Computed values

1. (100) rhodium ditelluride surface in Pnnm, #58, 13.5 Å thick film: revPBE work function 4.5 eV
2. Li2Ge2TaNbO10 in P2_1/m, #11: GGA-PBE (remark: doubtful) mean electron mass 2.48 electron masses
3. (11-20) Ag2Cu2Al surface in R3m, #160, 4.2 Å thick film: r2SCAN meta-GGA work function 4.5 eV
4. BaTiSO2 in P4/mmm: BLYP (remark: doubtful: the cell and its end members may not have kept one structure) energy of mixing from BaTiO3 and BaTiS3 in the Pm-3m structure 233.7 meV/atom
5. PtCdSb3 in I4mm, #107, two-dimensional crystal, layer count 1: r2SCAN meta-GGA (remark: doubtful: it includes the strain energy of another functional's geometry) energy of formation 0.1 eV per atom
6. AgAuIn2O4 in P-6m2: MACE-MPA-0 (machine-learned potential) (remark: without LO-TO splitting) top optical phonon 558 cm⁻¹
7. (110) cubic aluminium phosphide surface, 11.6 Å thick film: MACE-MPA-0 (machine-learned potential) surface energy 0.9 J/m²
8. bismuth telluride iodide in P3m1, #156, two-dimensional crystal, layer count 1: PBEsol+D3(BJ) (remark: doubtful) ionization potential 5.8 eV
9. FeSi-type ZrSb: GGA-PBEsol volume 22 Å³ per atom
10. SnGe4Si in P3m1, #156, antimony replacing tin, 1/4 substitution: GGA-PBE density of states within about 0.4 eV of the Fermi level 0.146 states/eV per atom
11. GeSiO4 in I-4, #82, indium replacing silicon, +2.25% (001) epitaxial strain, dopant fraction 1/4: DFT-LDA net spin moment of the cell 1 μB, largest spin moment on one atom 0.196 μB
12. AgCuSnSe3 in Cm, #8: PET-MAD-S 1.6 (machine-learned potential) bulk modulus 53 GPa
13. lithium metal in Fm-3m, #225: GGA-PBEsol volume 20 Å³ per atom [experiment: volume 21.35 Å³/atom (diffraction)]
14. theta-Al2Cu in I4/mcm, neutral Al vacancy, 24-atom cell, Al-rich: PET-OMat-S (machine-learned potential) defect formation energy 1.0 eV
15. (100) beta-tin surface in I4_1/amd, #141, 14.8 Å thick film: r2SCAN meta-GGA density of states within about 0.2 eV of the Fermi level 0.484 states/eV per atom
16. SiSn in P3m1: GGA-PBE theoretical widest gap near the Fermi level 0.388 eV, theoretical gap between filled and empty levels 0.388 eV
17. (111) CrAu3 surface in Pm-3m, #221, 9.3 Å thick film: GGA-PBEsol (remark: doubtful) density of states within about 0.2 eV of the Fermi level 0.676 states/eV per atom
18. zinc thiogallate, thin film exposing the (101) face, ~9 Å thick, indexed on the ordered crystal's axes, outermost S replaced by O: HSE06@PBE theoretical band gap 3.8 eV
19. Mn2ZnTe3 in P-3m1, #164, neutral vacant zinc site, relative to the pure elements, supercell of 24 atoms: GGA-PBEsol defect formation energy -0.3 eV
20. MnPt2Ni9 in P2/m, #10, neutral vacant nickel site (site 1 of 4), calculated in a cell of 24 atoms: GGA-PBEsol mean outward shift of the defect site's first shell of neighbours -0.022 Å, largest shift of a host atom 0.125 Å
21. 1T-tantalum(IV) sulfide in P-3m1, #164: DFT-LDA volume 18 Å³ per atom [experiment: TaS2 (Fmm2): volume 35.06 Å³/atom (diffraction)]
22. ScGaAl2SiO8 in Cm: GGA-PBE (remark: doubtful: the cell and its end members may not have kept one structure) energy of mixing from Ga2Al2SiO8 and Sc2Al2SiO8 in the Cm structure 40.39 meV/atom
23. ZrNi, thin film exposing the (010) face, approx. thickness 15 Å, Hf instead of the outermost Zr: GGA-PBEsol mean distance to the nearest neighbour 2.604 Å, height between the outermost atoms 12.37 Å, distance from a replaced site to the nearest atom of the rest of the film 2.613 Å
24. (11-20) PdPtSbI surface in P3m1, #156, 8.5 Å thick film: GGA-PBE density of states within about 0.2 eV of the Fermi level 0.436 states/eV per atom
25. CsBe2BO3F2 in R32, #155, germanium replacing boron, 1/4 substitution: GGA-PBEsol (remark: doubtful: it includes the strain energy of another functional's geometry) substitution energy 4.6 eV
26. guanajuatite (bismuth(III) selenide), two-dimensional crystal, N = 2 layers: rVV10 cleavage energy 0.6 J/m²
27. (10-10) hcp ruthenium metal surface, 18.8 Å thick film: GGA-PBE surface energy 3.0 J/m²
28. Cr3Si in Fm-3m, (110) surface, 4.0 Å film: GGA-PBEsol (remark: doubtful) mean distance to the nearest neighbour 2.337 Å, distance between the film's outermost nuclei 2.264 Å, shortest distance between two atoms 2.301 Å
29. Sn6SiGeO16 in Immm, #71: GGA-PBEsol density 6.588 g/cm³, mean distance to the nearest neighbour 1.940 Å, lattice constant a 6.573 Å, lattice constant b 6.592 Å, lattice constant c 12.44 Å, mean distance from Ge to its 6 nearest neighbours 1.915 Å
30. (010) SrZn2Si2 surface in Imm2, #44, 6.6 Å thick film: GGA-PBEsol work function 3.6 eV
31. TiReSi in P-62m, #189: r2SCAN meta-GGA (remark: doubtful: it includes the strain energy of another functional's geometry) energy of formation -0.8 eV per atom
32. HfTa2NbC4 in P2/m, #10, neutral vacant carbon site (next to 1 Hf, 2 Nb and 3 Ta), relative to the pure elements, supercell of 32 atoms: GGA-PBEsol defect formation energy 0.4 eV